Ga8Al7BiAs8P8 (P1); r²SCANh; magnetic moment: 0.00 μB/atom
GdCuGa2 (Cmcm); BEEF-vdW; maximum atomic magnetic moment μ_max: 6.99 Bohr magnetons; μ_0M_s: 1.11 T; abs((N_↑ − N_↓)/(N_↑ + N_↓)) at EF: 8 %; energy by which FM order is favored over the best competing order: 9 meV per magnetic atom
MgB9N (R-3m); r2SCAN; average volume per atom: 7.9 Å^3/atom [experimental value: volume = 7.96 Å³/atom (293 K, diffraction)]
Sc3AlO6 (R3); r2SCAN; calculated band gap: 4.92 eV
silver tellurite(010) (P2_1/c); r2SCAN; E_surf: 0.38 J m-2
Pd2InO4 (I41/a); r2SCAN; ρ: 8.19 g/cm³; signed distance to the hull of all other phases (positive above): 32 meV/atom; cohesive energy (E_coh): 4.15 eV per atom; density of states at the Fermi energy: 0.19 per eV per atom
TbCuW2O8 (P-1); r2SCAN; average volume per atom: 12.4 Å^3/atom [experimental value: volume = 12.53 Å³/atom (diffraction)]
Ga7AsSe20 (Cm), (20-1) surface; r²SCAN+rVV10; E_surf: 0.17 J m-2
Sc4C3 (I-43d); r²SCAN+rVV10; formation energy per atom: -0.67 eV per atom
VHSe2 (P6_3/mmc); r²SCAN+rVV10; formation energy per atom: -0.62 eV per atom
BaMg5Cu2(103) (Immm); r2SCAN; r2SCAN energy change on adsorption of H2 without dissociation: -0.07 eV
Y3SbTe2 (C2/m); r²SCAN+rVV10; ρ: 6.10 g/cm³; signed distance to the hull of all other phases (positive above): 5 meV/atom; cohesive energy (E_coh): 5.01 eV per atom; density of states at the Fermi energy: 0.45 per eV per atom
BaLu2O4 (Pnma); HSE06; calculated band gap: 4.69 eV
CaFe2O4-type NaRh2O4; r2SCAN; ρ: 6.64 g/cm³; signed distance to the hull of all other phases (positive above): -27 meV/atom; cohesive energy (E_coh): 4.53 eV per atom; density of states at the Fermi energy: 0.16 per eV per atom
Ba2Mg2MnF10 (C2/m); r²SCAN+U; ρ: 4.57 g/cm³; signed distance to the hull of all other phases (positive above): -1 meV/atom
Cu3SiSe4 (I-42m); r²SCAN+rVV10; elongation of the equilibrium crystal shape: 1.02; equilibrium morphology flatness: 1; Wulff area ratio A_{hkl}/A_total for the dominant form: 35 %; area-weighted mean surface energy from the Wulff construction: 0.63 J m-2; formation energy of a 5-nanometer particle: -0.249 eV per atom; degree of sphericity of the equilibrium crystal habit: 0.96
Cs2Zr(BO3)2 (R-3m); r2SCAN; bulk modulus: 46 GPa
willemite (zinc silicate); HSE06; calculated band gap: 4.83 eV [experimental value: band gap = 5.4 eV (willemite)]
Co16InSi15 (Fm-3m), (110) surface; r2SCAN; E_surf: 1.04 J m-2
Ca6HfO8 (Fm-3m); r²SCAN+U ΔSCF, scaled to measurement; lowest Ce³⁺ 4f–5d absorption energy: 2.59 eV; Ce³⁺ 5d → 4f emission band position: 2.33 eV
Ti2SnO6 (P-31m); r²SCAN+rVV10; magnetic moment: 0.00 μB/atom
Mg4Al3Os(HPO4)4(PO4)4·8H2O(001) (P1); r2SCAN; E_surf: 0.59 J m-2
SnSbTe3 (R3m); r²SCAN+rVV10; formation energy per atom: -0.17 eV per atom
YIr3B2 (P6/mmm); r2SCAN; shear modulus μ: 134 GPa; elastic modulus: 344 GPa
La5V2O12 (C2); r²SCAN+U; average volume per atom: 15.1 Å^3/atom
ordered ZnTe0.8Se0.2 (P3m1); G0W0 from r²SCAN (with r²SCAN's spin-orbit coupling added); calculated smallest direct gap from G0W0 with spin-orbit coupling: 1.50 eV; calculated G0W0+SOC direct–fundamental gap difference: 0.00 eV
CsLaCdS3 (Cmcm); HSE06; calculated Eg^dir: 3.64 eV
Ca2InCl5 (P21/c); HSE06; calculated band gap: 4.04 eV
MnPd4Al3 (R-3m); r2SCAN; magnetic moment: 0.56 μB/atom
ZrGa3 (I4/mmm); r2SCAN; average volume per atom: 17.2 Å^3/atom [experimental value: volume = 17.21 Å³/atom (diffraction)]
CaMgPd (Pnma); r2SCAN; ρ: 4.23 g/cm³; signed distance to the hull of all other phases (positive above): -22 meV/atom; cohesive energy (E_coh): 3.23 eV per atom; density of states at the Fermi energy: 0.40 per eV per atom
MgPd8Zn2 (C2/m); r2SCAN; bulk modulus: 157 GPa